Calculated properties

Task: estimate the r2SCAN meta-GGA result for Nb.
Answer: DOS within ~0.2 eV of EF 1.440 states/eV per atom and average band velocity magnitude at EF 5.854 10⁵ m/s

Task: estimate the DFT-LDA result for α-Sn (Fd3̄m, No. 227).
Answer: V/N 34.2 Å3/atom
Experiment gives it a volume of 34.19 Å³/atom (diffraction).

Q: What does PET-MAD-S 1.6 (machine-learned potential) give for PtNi₃Al₄ (P4/mmm, No. 123) (+5.4% shear strain between [001] and [110])?
A: The elastic strain energy is 12.48 meV/atom and the shearing stress (τ) is 5.956 GPa.

Task: estimate the LAK result for SnCSi (C2/m) (remark: doubtful: it includes the strain energy of another functional's geometry).
Answer: formation energy per atom 0.59 eV/atom